* hexagonal YSH (space group P-6m2): LDA (VWN) calculated minimum direct energy gap 1.927 eV
* orthorhombic ZnP2 (space group Pna21), at p = 5 GPa: LAK calculated minimum direct energy gap 2.318 eV; vs experimental value: ZnP2 (P43212) at ambient pressure: smallest direct gap = 2.46 eV (at an unstated temperature)
* tetragonal AlHg2AuSe4 (space group I-42m): hybrid DFT (HSE06) calculated minimum direct energy gap 0.365 eV
* triclinic AlSeCl7 (space group P1): RS-DDH calculated minimum direct energy gap 5.207 eV
* triclinic C16H22Br6F2N2Pb (space group P-1): HSE06+D3 calculated minimum direct energy gap 2.153 eV
* monoclinic C10H5F5Fe (space group P21/m), at p = 2 GPa: HSE06+D3 calculated minimum direct energy gap 4.894 eV
* monoclinic InLaCl6 (space group C2/c): rev-vdW-DF2 calculated minimum direct energy gap 3.399 eV
* cubic antiperovskite Na3SeH: mTASK calculated minimum direct energy gap 6.564 eV
* Al4GaAs5 (space group I-4): DFT (LDA) calculated minimum direct energy gap 1.508 eV
* triclinic C18H16N2S4 (space group P-1): DD-RSH-CAM calculated minimum direct energy gap 2.511 eV
* rhombohedral Zn6S5Te (space group R3): DFT (PBEsol) calculated minimum direct energy gap 1.671 eV
* orthorhombic AsNS2Cl6 (space group Immm), same cell size and shape as SbNS2Cl6: TASK calculated minimum direct energy gap 1.968 eV
* orthorhombic Fr2Sb3 (space group Fmmm): B3PW91 (remark: doubtful) calculated minimum direct energy gap 0.959 eV
* monoclinic C12H16HgN2S8 (space group C2/m): CAM-B3LYP+SOC calculated minimum direct energy gap 5.143 eV
* Cs2Na2HfS4 (space group C222): HLE17 calculated minimum direct energy gap 3.873 eV
* triclinic C24H18N6 (space group P-1), +2.4% (010) biaxial strain: rev-vdW-DF2 calculated minimum direct energy gap 0.214 eV